{"compound": "ZrAl3-type Pd3In", "system": "+1% strain applied along the [001] axis", "method": "r2SCAN", "density of states within about 0.2 eV of the Fermi level [states/eV per atom]": 0.320, "energy relative to the unstrained cell [meV/atom]": 0.374, "uniaxial stress, positive in tension [GPa]": 0.706}
{"compound": "ZnSnBi2", "space_group": "No. 122", "method": "BEEF-vdW", "density of states within about 0.2 eV of the Fermi level [states/eV per atom]": 0.093}
{"compound": "Mn2FeNi", "space_group": "Pmm2", "system": "at 4 GPa", "method": "SG4", "density of states within about 0.2 eV of the Fermi level [states/eV per atom]": 1.154, "mean Fermi velocity [10⁵ m/s]": 2.201}
{"compound": "YCuAu2", "space_group": "No. 139", "system": "lattice parameters set to YPtAu2 values", "method": "PBEsol", "density of states within about 0.2 eV of the Fermi level [states/eV per atom]": 0.560, "mean Fermi velocity [10⁵ m/s]": 4.374, "Drude plasma energy (mean over directions) [eV]": 4.561, "Drude plasma energy (in the basal plane) [eV]": 5.050, "Drude plasma energy (along c) [eV]": 3.379, "resistivity times mean free path, ρλ (mean over directions) [10⁻¹⁶ Ω m²]": 12.93}
{"compound": "gamma′-trinickel aluminide", "space_group": "No. 221", "system": "+2% axial strain along [001] at fixed cross-section", "experimental value": "unstrained Ni3Al (cubic Cu3Au type (L1_2), Pm-3m): ordered moment 0.075 μB (for Ni, magnetisation)", "method": "HSE06", "density of states within about 0.2 eV of the Fermi level [states/eV per atom]": 0.228, "spin polarisation near the Fermi level [%]": 20.86, "largest spin moment on one atom [μB]": 0.536, "energy relative to the unstrained cell [meV/atom]": 3.201, "uniaxial stress, positive in tension [GPa]": 4.588}
{"compound": "CoBiS", "space_group": "No. 31", "system": "(010) plane strained biaxially by +0.75%", "method": "r²SCAN+SOC", "density of states within about 0.2 eV of the Fermi level [states/eV per atom]": 0.280, "energy relative to the unstrained cell [meV/atom]": 1.174, "mean in-plane stress, positive in tension [GPa]": 1.383}
{"compound": "Sc6Sn2O", "space_group": "No. 225", "method": "revTPSS", "density of states within about 0.2 eV of the Fermi level [states/eV per atom]": 1.264}
{"compound": "LaRhGe3", "space_group": "No. 107", "system": "lattice parameters set to LaCoGe3 values", "method": "rev-vdW-DF2", "density of states within about 0.2 eV of the Fermi level [states/eV per atom]": 0.309}
{"compound": "ZrAgGa", "space_group": "I4mm", "method": "OFR2", "density of states within about 0.2 eV of the Fermi level [states/eV per atom]": 0.400, "mean Fermi velocity [10⁵ m/s]": 5.232}
{"compound": "NbO (niobium monoxide)", "space_group": "No. 221", "system": "+1% strain applied along the [111] axis", "method": "LDA", "density of states within about 0.2 eV of the Fermi level [states/eV per atom]": 0.394, "energy relative to the unstrained cell [meV/atom]": 1.156, "uniaxial stress, positive in tension [GPa]": 3.004}
{"compound": "AgAl4", "space_group": "No. 187", "method": "MS1", "density of states within about 0.2 eV of the Fermi level [states/eV per atom]": 0.392}
{"compound": "Ti2VMoN2", "space_group": "No. 44", "method": "TM", "density of states within about 0.2 eV of the Fermi level [states/eV per atom]": 0.699}
{"compound": "Cs2MoBr6", "space_group": "No. 225", "method": "PBEsol", "density of states within about 0.2 eV of the Fermi level [states/eV per atom]": 0.654, "spin polarisation near the Fermi level [%]": 100, "largest spin moment on one atom [μB]": 1.637}
{"compound": "Ta5Ni", "space_group": "No. 12", "method": "PBEsol", "density of states within about 0.2 eV of the Fermi level [states/eV per atom]": 0.892, "shear modulus (Hill average) [GPa]": 63.18, "Young's modulus (Hill average) [GPa]": 172.3, "Poisson's ratio (Hill average)": 0.364, "longitudinal speed of sound in a polycrystal [km/s]": 4.280, "transverse speed of sound in a polycrystal [km/s]": 1.980}
{"compound": "Sc2NiAg", "space_group": "No. 123", "method": "WC", "density of states within about 0.2 eV of the Fermi level [states/eV per atom]": 0.789, "mean Fermi velocity [10⁵ m/s]": 4.303}
{"compound": "TiMo2", "space_group": "No. 67", "method": "LDA", "density of states within about 0.2 eV of the Fermi level [states/eV per atom]": 1.199}